Calculated properties

1. CoCu3 (Cmmm), +3% biaxial strain in the (001) plane: DFT (PBEsol) unit cell dimension a 5.193 Å, unit-cell parameter b 7.400 Å, length of lattice vector c 2.404 Å, calculated density 8.974 g/cc, avg. NN distance r_NN 2.404 Å, shortest bond length from Cu to its first coordination sphere 2.404 Å
2. TiTaAl2 (Amm2): DFT (PBEsol) unit cell dimension a 2.798 Å, unit-cell parameter b 5.593 Å, length of lattice vector c 24.59 Å, calculated density 7.321 g/cc, avg. NN distance r_NN 2.793 Å
3. MoCo9 (P-6m2), +1.6% biaxial strain in the (0001) plane: DFT (PBEsol) unit cell dimension a 2.553 Å, length of lattice vector c 19.81 Å, calculated density 9.304 g/cc, avg. NN distance r_NN 2.444 Å, shortest bond length from Co to its first coordination sphere 2.429 Å, first-shell Co bond distance (max.) 2.609 Å
4. TaCo2As12 (C2/c): DFT (PBE) unit cell dimension a 17.80 Å, unit-cell parameter b 6.124 Å, length of lattice vector c 11.42 Å, angle β between the conventional lattice vectors a and c 116.7 °
5. Zr2HfTiO8 (Immm), -0.8% biaxial strain in the (001) plane: DFT (PBEsol) unit cell dimension a 6.269 Å, unit-cell parameter b 6.697 Å, length of lattice vector c 6.790 Å, calculated density 6.253 g/cc, avg. NN distance r_NN 2.001 Å, shortest bond length from Zr to its first coordination sphere 2.054 Å
6. neodymium copper oxide (I4/mmm), -0.75% biaxial strain in the (001) plane: DFT (PBEsol) unit cell dimension a 3.863 Å, length of lattice vector c 11.80 Å, calculated density 7.846 g/cc, avg. NN distance r_NN 2.136 Å, shortest bond length from Nd to its first coordination sphere 2.289 Å, first-shell Nd bond distance (max.) 2.587 Å; vs lab value: unstrained Nd2CuO4 (tetragonal, I4/mmm): a = 3.942, c = 12.165 Å (ceramic, 298 K, powder X-ray diffraction), density 7.3 g/cm³
7. ordered Pt2Si0.25Ge0.75 (P-6m2), at 2.5 GPa: DFT (PBEsol) unit cell dimension a 4.143 Å, length of lattice vector c 12.13 Å, calculated density 16.64 g/cc, avg. NN distance r_NN 2.515 Å, average first-shell bond length around the Pt site 2.818 Å
8. VW2N3 (R32): DFT (PBE) unit cell dimension a 4.921 Å, length of lattice vector c 8.425 Å, calculated density 12.99 g/cc, avg. NN distance r_NN 2.146 Å
9. Ti4ZnPbC2 (P-6m2), -3% uniaxial strain along [11-20]: DFT (PBE) unit cell dimension a 3.142 Å, length of lattice vector c 13.93 Å, calculated density 6.937 g/cc, avg. NN distance r_NN 2.321 Å, shortest bond length from Ti to its first coordination sphere 2.105 Å, first-shell Ti bond distance (max.) 2.148 Å
10. PbSnPF (Amm2), at 1 GPa: DFT (PBEsol) unit cell dimension a 3.746 Å, unit-cell parameter b 3.730 Å, length of lattice vector c 12.46 Å, calculated density 7.171 g/cc, avg. NN distance r_NN 2.605 Å, shortest bond length from P to its first coordination sphere 2.491 Å
11. ordered Sn0.125Si0.875C (Cm): r2SCAN meta-GGA unit cell dimension a 21.28 Å, unit-cell parameter b 3.136 Å, length of lattice vector c 5.441 Å, calculated density 3.892 g/cc, avg. NN distance r_NN 1.892 Å, angle β between the conventional lattice vectors a and c 104.8 °
12. L12 TaIr3: r2SCAN meta-GGA unit cell dimension a 3.905 Å, calculated density 21.13 g/cc, avg. NN distance r_NN 2.761 Å, shortest bond length from Ir to its first coordination sphere 2.761 Å, first-shell Ir bond distance (max.) 2.761 Å; vs lab value: a = 3.886 Å (diffraction), density 20.6 g/cm³ (approximate)
13. ScPb2NbO6 (Pmm2): DFT (PBE) unit cell dimension a 4.013 Å, unit-cell parameter b 8.097 Å, length of lattice vector c 4.448 Å, calculated density 7.448 g/cc, avg. NN distance r_NN 2.041 Å, shortest bond length from Nb to its first coordination sphere 1.807 Å
14. W2Ti2Si3Ge (Pmm2), -2% biaxial strain in the (010) plane: DFT (PBEsol) unit cell dimension a 2.980 Å, unit-cell parameter b 8.160 Å, length of lattice vector c 4.685 Å, calculated density 9.040 g/cc, avg. NN distance r_NN 2.604 Å, shortest bond length from Ti to its first coordination sphere 2.602 Å
15. ordered Zr0.5Ti0.5O2 (I-4m2): DFT (PBEsol) unit cell dimension a 3.887 Å, length of lattice vector c 10.14 Å, calculated density 4.400 g/cc, avg. NN distance r_NN 1.980 Å, shortest bond length from O to its first coordination sphere 1.966 Å, first-shell O bond distance (max.) 2.170 Å; vs lab value: Zr0.5Ti0.5O2 (orthorhombic, Pbcn): density 5.06 g/cm³
16. BST 50/50 (P4/mmm): DFT (PBEsol) unit cell dimension a 5.576 Å, length of lattice vector c 3.937 Å, calculated density 5.653 g/cc, avg. NN distance r_NN 2.131 Å, shortest bond length from Ba to its first coordination sphere 2.788 Å, first-shell Ba bond distance (max.) 2.808 Å